First-principles data

2H-AgCoO2 [P63/mmc], +0.75% biaxial strain in the (0001) plane; PBEsol (remark: without LO-TO splitting); highest Γ-point phonon frequency 644 1/cm
Ti7IrSi8 [Pm], -1% biaxial strain in the (001) plane; MACE-MPA-0 (machine-learned potential); average volume per atom 14.4 Å³/atom
tungsten dinitride (WN2) [P-6m2], uniaxial strain ε = +2% along [1-100]; r2SCAN (remark: without LO-TO splitting); highest Γ-point phonon frequency 1075 1/cm
PtCu4 [Immm], +2.4% equibiaxial strain in (001), other strain components zero; PBEsol; average nearest-neighbor distance ⟨dNN⟩ 2.531 angstrom; minimum distance from Pt to its nearest neighbors 2.623 angstrom; d_max from Pt to its first coordination shell 2.728 angstrom
Fe3PtPd4Ni4 [Pmm2], applied [100]–[010] shear of +2.25%; EAM (force field); strain energy 1.474 meV per atom; shearing stress (τ) 1.657 GPa
Mn2PI [R-3m], lattice fixed to that of Mn2PBr; PBEsol; density of states within about 0.2 eV of the Fermi energy 0.905 states/eV per atom; avg. Fermi velocity vF 2.245 10⁵ m/s; spin polarisation in the vicinity of the Fermi level -39.70 %; maximum local spin moment 2.268 μ_B
FeAg3 [Pmm2]; PET-OMat-S (machine-learned potential); incompressibility 97 GPa
In3Ga5Se8, sheet, +2% biaxial strain in its plane; LDA; IP 5.92 eV
Zr9Fe2Sb4 [P4/mbm]; PBE; formation enthalpy -0.50 eV atom⁻¹
K2TaNbS6 [P4/mmm]; PBEsol; calculated VBM–CBM gap 0.00 eV
Ti5Cr2Pd21 [P-3m1]; PBE; formation enthalpy -0.50 eV atom⁻¹
Hf6ZrTaN8 [Fmm2], +3% biaxial strain parallel to (100); PBEsol; cell length a 6.119 angstrom; cell length b 11.11 angstrom; lattice parameter c 11.08 angstrom; mass per unit volume 12.84 g/cm^3; average nearest-neighbor distance ⟨dNN⟩ 2.245 angstrom; minimum distance from N to its nearest neighbors 2.226 angstrom
barium indium niobate (Ba2InNbO6) [P4/mmm], +2% biaxial strain parallel to (001); PBEsol (remark: without LO-TO splitting); highest Γ-point phonon frequency 760 1/cm
ordered W0.5Mo0.5SSe [P-6m2]; r2SCAN+D3(BJ)-ATM; directionally averaged hole effective mass (harmonic mean) 0.783 m_e; Hill-averaged shear modulus GH 37.09 GPa; E_VRH 90.02 GPa; elastic constant C11 217.2 GPa; elastic constant C12 51.26 GPa
Ag2In [P63/mmc]; r2SCAN; formation enthalpy -0.01 eV atom⁻¹
TiCoSi [Pnma]; PBE; formation enthalpy -0.81 eV atom⁻¹
CoRuAl2 [P4/mmm]; PBEsol; average volume per atom 12.3 Å³/atom
CoNiSi4 [C2/m], +1% biaxial strain in the (001) plane; GFN1-xTB (tight binding); average volume per atom 14.3 Å³/atom
KLaSn2O6 [P4/mmm], starting from the P4/mmm structure; PBEsol; formation enthalpy -2.20 eV atom⁻¹
ordered Ba0.5Sr0.5MnO3 [P-6m2], uniaxial strain ε = +2.4% along [1-100]; r2SCAN (remark: not the ground state); magnetic moment 0.60 μB per atom
Hf4ZrN5 [R-3m]; rev-vdW-DF2; density of states within about 0.2 eV of the Fermi energy 0.299 states/eV per atom
Ca2Mg4AsBi3 [Cm], uniaxial strain ε = -1.2% along [001]; PBE; average volume per atom 28.7 Å³/atom
platinum(IV) sulfide (PtS2) [P-3m1], uniaxial strain ε = +2% along [1-100]; optB88-vdW (remark: without LO-TO splitting); highest Γ-point phonon frequency 334 1/cm [experiment: PtS2 (P-3m1): highest zone-centre phonon 343 cm⁻¹ (film, Raman)]
AgBiSeCl2 [Cmcm]; r2SCAN+rVV10; calculated smallest direct gap 1.379 eV